First-principles data

* CaY₄AgSiBi (space group Fmmm): PBEsol energy of formation -0.59 eV per atom
* HfOs (space group Pm3̄m), (100) face: r²SCAN work function 3.33 eV
* PbHg₆Al₈Te₂₀ (space group I4̄): r²SCAN+rVV10 density 6.05 g/cm³, energy above competing phases 32 meV/atom, cohesive energy 2.88 eV/atom
* Rh2InAl (space group Fm-3m), (110) surface: r²SCAN (remark: on (110), with the saddle 0.59 eV below the gas) barrier to splitting gaseous H2 in r2SCAN 0 eV
* MgHf15C8N8 (space group P1): LDA density 13.09 g/cm³, energy above competing phases 23 meV/atom, states at Fermi level 0.17 per eV per atom
* CdAl₁₂Sn₅O₂₄ (space group P1): r²SCANh net moment 0.00 μB per atom
* V2O5 (space group Pnma): HSE06 theoretical least direct gap 3.72 eV [lab value: V2O5 (Pmmn): smallest direct gap = 2.3 eV (powder, diffuse reflectance)]
* double perovskite Sr₂ZnWO₆ (space group P2₁/c): PBE0 theoretical band gap 5.47 eV
* Ru₁₁TcO₄₇Br (space group P1): optB86b-vdW energy of formation -0.79 eV per atom
* CdZnSi₂P₄ (space group I4̄): r²SCAN net moment 0.00 μB per atom
* Al₃(NH)(NH₂)N₂ (space group P2₁): r²SCAN bulk modulus 59 GPa
* L12 Fe3Al (space group Pm-3m), (221) surface: r²SCAN work function 4.35 eV
* C15 LaNi₂ (space group Fd3̄m): r²SCAN bulk modulus 110 GPa
* AsP₃S₆ (space group P1̄): HSE06+D3 volume 21.3 Å³ per atom
* Fe8B2Sb (space group P422): r²SCAN theoretical band gap 0.00 eV
* In₄SnS₄ (space group Pa3̄): HSEsol energy of formation -0.60 eV per atom
* GaWN₃ (space group Cmme): r²SCAN theoretical band gap 1.05 eV
* CsRu₂P₂ (space group I4/mmm): r²SCAN volume 23.0 Å³ per atom
* ScHfTiC₂ (space group P3̄m1): r²SCAN (remark: the magnetic order is undecided) net moment 0.03 μB per atom
* NaCu5S3 (space group P6322): r²SCAN+rVV10 density 5.13 g/cm³, energy above competing phases -7 meV/atom, cohesive energy 3.88 eV/atom, states at Fermi level 0.06 per eV per atom
* MnTiN₂ (space group Pna2₁): HSE06 net moment 0.00 μB per atom
* Pd₃SiTe₅ (space group P31m), (0001) face: r²SCAN (remark: on the first side of (0001), S next to Si, H to Te) barrier to splitting adsorbed H2S in r2SCAN 0.26 eV, transition-state energy for splitting H2S in r2SCAN -0.17 eV, energy of H2S's fragments side by side in r2SCAN -0.47 eV
* GeO₂ (space group Pnma): r²SCAN binding energy of a hydrogen-like donor 53.2 meV, orbital radius of a hydrogen-like donor 13.6 Å, static permittivity that screens a point charge 9.9
* LiRh₂O₄ spinel: r²SCAN density 6.03 g/cm³, energy above competing phases 11 meV/atom, cohesive energy 4.63 eV/atom, states at Fermi level 0.55 per eV per atom
* Ta₆Ni₁₁CuHg₂ (space group P4mm): r²SCAN energy of formation -0.21 eV per atom
* Nb₃W₂Si₃C (space group P6₃/mcm), (101̄1) face: r²SCAN work function 4.18 eV
* Nb₄MoGe₃ (space group I4/mcm), (110) face: RPA, on RPBE's structures adsorption energy of CO in the RPA -2.56 eV
* Cs₂MgI₄ (space group I4/mmm): r²SCAN+rVV10 shear modulus 5 GPa, Young's modulus 14 GPa
* CeMnSi (space group P4/nmm): r²SCAN bulk modulus 62 GPa
* Hf₂Zr₅B₄N₄ (space group P3m1), (101̄3) face: r²SCAN surface energy 2.33 J/m²
* NaAg2Mg2Ga3S8 (space group Pc), (110) surface: r²SCAN surface energy 0.46 J/m²
* TlSc₃S₅ (space group C2/m): r²SCAN+rVV10 shear modulus 29 GPa, Young's modulus 73 GPa